Computed values

Compound; Space group; System; Method; Result; measured
monoclinic La4IrSeS2; P2/m, no. 10; +1.2% [001] uniaxial strain; r2SCAN meta-GGA; "a 7.371 Å; lattice parameter b 4.160 Å; c 7.564 Å; calculated density 6.805 g/cc; average nearest-neighbour interatomic distance 2.926 Å; smallest first-neighbour distance of lanthanum 2.851 Å"; -
Sc2CI2; P-3m1; -1.5% biaxial strain in the (0001) plane; HSE06+D3; "a 3.578 Å; c 10.24 Å; calculated density 5.203 g/cc; average nearest-neighbour interatomic distance 2.594 Å; smallest first-neighbour distance of scandium 2.382 Å; distance from scandium to the furthest atom in its first coordination sphere 2.382 Å"; -
orthorhombic Sr2Pd2Ag; Immm, no. 71; -; DFT (PBEsol); "a 4.603 Å; lattice parameter b 5.733 Å; c 8.945 Å; calculated density 6.978 g/cc; average nearest-neighbour interatomic distance 2.875 Å; minimum pair distance r_min around Pd sites 2.736 Å"; -
3R β-CuCNS; R3m, no. 160; -; r2SCAN meta-GGA; "a 3.786 Å; c 16.38 Å; calculated density 2.980 g/cc; average nearest-neighbour interatomic distance 1.469 Å"; "a = 3.856, c = 16.453 Å (β, 3R, single crystal, X-ray diffraction); CuCNS (phase not stated): density 2.85 g/cm³ (described as amorphous powder)"
CsCr5Se8; C2/m; at 2 GPa; r2SCAN meta-GGA; "a 18.81 Å; lattice parameter b 3.660 Å; c 9.076 Å; calculated density 5.621 g/cc; average nearest-neighbour interatomic distance 2.568 Å; smallest first-neighbour distance of chromium 2.467 Å"; -
rhombohedral TiSi4C5; R3m, no. 160; -; r2SCAN meta-GGA; "a 3.125 Å; c 38.58 Å; calculated density 3.362 g/cc; average nearest-neighbour interatomic distance 1.899 Å"; -
Ta3NbO10; Cm; -; r2SCAN meta-GGA; "a 7.687 Å; lattice parameter b 7.725 Å; c 6.810 Å; calculated density 6.814 g/cc; average nearest-neighbour interatomic distance 1.932 Å; angle β between the conventional lattice vectors a and c 106.5 deg"; -
monoclinic ordered TaSe0.75S1.25; Cm, no. 8; Cm ordered phase, 58% dissimilar pairs; r2SCAN+D3(BJ); "a 11.78 Å; lattice parameter b 6.809 Å; c 7.434 Å; calculated density 7.443 g/cc; average nearest-neighbour interatomic distance 2.493 Å; angle β between the conventional lattice vectors a and c 123.0 deg"; -
tetragonal Ni5GeAs; P4/mmm, no. 123; -; r2SCAN meta-GGA; "a 3.632 Å; c 6.326 Å; calculated density 8.777 g/cc; average nearest-neighbour interatomic distance 2.377 Å"; -
CdZrO3; Pnma; at 20 GPa; HSE06 hybrid DFT; "a 5.561 Å; lattice parameter b 7.775 Å; c 5.337 Å; calculated density 7.243 g/cc; average nearest-neighbour interatomic distance 2.077 Å; smallest first-neighbour distance of oxygen 2.042 Å"; -
rhombohedral Lu8O8H7F; R3m, no. 160; P = 20 GPa; HSE06 hybrid DFT; "a 7.132 Å; c 17.25 Å; calculated density 10.18 g/cc; average nearest-neighbour interatomic distance 2.109 Å; smallest first-neighbour distance of hydrogen 2.097 Å; distance from hydrogen to the furthest atom in its first coordination sphere 2.515 Å"; -
monoclinic Ge2Bi2Te5; Cm, no. 8; -; HSE06 hybrid DFT; "a 13.72 Å; lattice parameter b 6.132 Å; c 9.694 Å; calculated density 6.719 g/cc; average nearest-neighbour interatomic distance 2.840 Å; angle β between the conventional lattice vectors a and c 133.3 deg"; Ge2Bi2Te5 (trigonal, P-3m1): density 7.244 g/cm³ (calculated from lattice parameters)
monoclinic SbTeSe4; P2/m, no. 10; -; r2SCAN+D3(BJ); "a 6.607 Å; lattice parameter b 3.863 Å; c 6.755 Å; calculated density 5.824 g/cc; average nearest-neighbour interatomic distance 2.793 Å"; -
orthorhombic C6H11NO2; Pna21, no. 33; P = 6 GPa; r2SCAN+D3(BJ); "a 10.30 Å; lattice parameter b 5.796 Å; c 8.715 Å; calculated density 1.649 g/cc; average nearest-neighbour interatomic distance 1.106 Å; smallest first-neighbour distance of oxygen 1.254 Å"; -
triclinic IAtCl2; P-1, no. 2; P = 1.5 GPa; HSE06+D3; "a 5.350 Å; lattice parameter b 5.654 Å; c 9.119 Å; calculated density 5.141 g/cc; average nearest-neighbour interatomic distance 2.553 Å; smallest first-neighbour distance of iodine 2.429 Å"; -
orthorhombic Ni3HgAlGa; Pmmm, no. 47; +0.5% biaxial strain parallel to (001); r2SCAN meta-GGA; "a 2.950 Å; lattice parameter b 5.781 Å; c 9.169 Å; calculated density 10.05 g/cc; average nearest-neighbour interatomic distance 2.504 Å; smallest first-neighbour distance of gallium 2.434 Å"; -
orthorhombic BaCo2GaAs; Cmme, no. 67; ferromagnetic; DFT (PBEsol); "a 5.664 Å; lattice parameter b 12.02 Å; c 11.22 Å; calculated density 6.951 g/cc; average nearest-neighbour interatomic distance 2.503 Å"; -
orthorhombic silver dicyanamide; Pnma, no. 62; +2.4% biaxial strain parallel to (100); r2SCAN meta-GGA; "a 15.88 Å; lattice parameter b 3.587 Å; c 6.348 Å; calculated density 3.195 g/cc; average nearest-neighbour interatomic distance 1.338 Å; smallest first-neighbour distance of nitrogen 1.170 Å"; AgC2N3 (Pnma): a = 16.133, b = 3.612, c = 5.983 Å (diffraction, on the paper's own axes)
monoclinic hafnium trisulfide; P21/m, no. 11; +0.5% [010] uniaxial strain; HSE06+D3; "a 5.074 Å; lattice parameter b 3.595 Å; c 9.112 Å; calculated density 5.526 g/cc; average nearest-neighbour interatomic distance 2.314 Å; smallest first-neighbour distance of hafnium 2.573 Å"; "HfS3 (monoclinic ZrSe3-type, P21/m): a = 5.114, b = 3.608, c = 8.974 Å (powder XRD, on the paper's own axes); unstrained HfS3 (P21/m): density 5.7 g/cm³"
orthorhombic ordered Mg3Si0.5Ge1.5; Amm2, no. 38; -; r2SCAN meta-GGA; "a 4.036 Å; lattice parameter b 9.842 Å; c 9.813 Å; calculated density 3.338 g/cc; average nearest-neighbour interatomic distance 2.651 Å"; -
rhombohedral NiGeO3; R-3, no. 148; R-3 ordered phase, 25% dissimilar pairs; HSE06 hybrid DFT; "a 4.919 Å; c 13.73 Å; calculated density 6.210 g/cc; average nearest-neighbour interatomic distance 1.890 Å"; -
Fe3Sn2; R-3m; at 1.5 GPa; DFT (PBEsol); "a 5.230 Å; c 19.33 Å; calculated density 8.812 g/cc; average nearest-neighbour interatomic distance 2.561 Å; smallest first-neighbour distance of iron 2.506 Å; distance from iron to the furthest atom in its first coordination sphere 2.730 Å"; Fe3Sn2 (rhombohedral, R-3m) at ambient pressure: a = 5.344, c = 19.845 Å
rock-salt titanium nitride; -; -; DFT (PBEsol); "a 4.206 Å; calculated density 5.522 g/cc; average nearest-neighbour interatomic distance 2.103 Å"; a = 4.24 Å (fcc, bulk), density 5.4 g/cm³ (face-centred cubic, 298 K)
In3As2Sb; Immm; +3% biaxial strain in the (001) plane; r2SCAN meta-GGA; "a 4.153 Å; lattice parameter b 6.026 Å; c 12.23 Å; calculated density 6.681 g/cc; average nearest-neighbour interatomic distance 2.848 Å; smallest first-neighbour distance of arsenic 2.792 Å"; -
monoclinic Co3Ni7; C2/m, no. 12; -; DFT (PBEsol); "a 12.49 Å; lattice parameter b 3.448 Å; c 4.912 Å; calculated density 9.393 g/cc; average nearest-neighbour interatomic distance 2.425 Å; angle β between the conventional lattice vectors a and c 100.8 deg"; -
triclinic C12H12N2Te2; P-1, no. 2; P = 4 GPa; r2SCAN+D3(BJ); "a 6.386 Å; lattice parameter b 6.889 Å; c 7.263 Å; calculated density 2.783 g/cc; average nearest-neighbour interatomic distance 1.213 Å; smallest first-neighbour distance of carbon 1.077 Å"; -
ordered Hf0.75Ti0.25S2; -; two-dimensional (2D) nanosheet; HSE06 hybrid DFT; "a 3.597 Å; lattice parameter b 12.44 Å; average nearest-neighbour interatomic distance 2.493 Å; thickness excluding van der Waals radii 2.936 Å; smallest first-neighbour distance of sulfur 2.424 Å; distance from sulfur to the furthest atom in its first coordination sphere 2.558 Å"; -
Cu4Zn3; Immm; -; r2SCAN meta-GGA; "a 2.652 Å; lattice parameter b 3.514 Å; c 18.47 Å; calculated density 8.688 g/cc; average nearest-neighbour interatomic distance 2.555 Å; smallest first-neighbour distance of zinc 2.544 Å"; -
triclinic arsenic trisulfide; P-1, no. 2; +1% biaxial strain parallel to (001); HSE06+D3; "a 5.849 Å; lattice parameter b 8.945 Å; c 10.56 Å; calculated density 3.125 g/cc; average nearest-neighbour interatomic distance 2.253 Å; smallest first-neighbour distance of arsenic 2.248 Å"; "As2S3 (P-1): a = 5.758, b = 8.717, c = 10.268 Å (single crystal, single-crystal X-ray diffraction, on the paper's own axes); unstrained As2S3 (phase not stated): density 3.43 g/cm³ (printed as specific gravity)"
monoclinic MgZn2Cl6; C2/m, no. 12; -1.5% biaxial strain parallel to (001); r2SCAN+rVV10; "a 15.29 Å; lattice parameter b 3.511 Å; c 7.232 Å; calculated density 3.228 g/cc; average nearest-neighbour interatomic distance 2.454 Å; smallest first-neighbour distance of zinc 2.446 Å"; -
triclinic NaSO4; P-1, no. 2; -; HSE06 hybrid DFT; "a 4.862 Å; lattice parameter b 5.681 Å; c 6.061 Å; calculated density 2.523 g/cc; average nearest-neighbour interatomic distance 1.590 Å"; a = 4.78, b = 5.575, c = 6.091 Å (single crystal, 150 K, single-crystal X-ray diffraction, on the paper's own axes), density 2.4 g/cm³ (298 K)
monoclinic Fe2PtPd4Ni5; Pm, no. 6; -; DFT (PBEsol); "a 5.264 Å; lattice parameter b 3.612 Å; c 8.292 Å; calculated density 11.36 g/cc; average nearest-neighbour interatomic distance 2.520 Å; angle β between the conventional lattice vectors a and c 108.0 deg"; -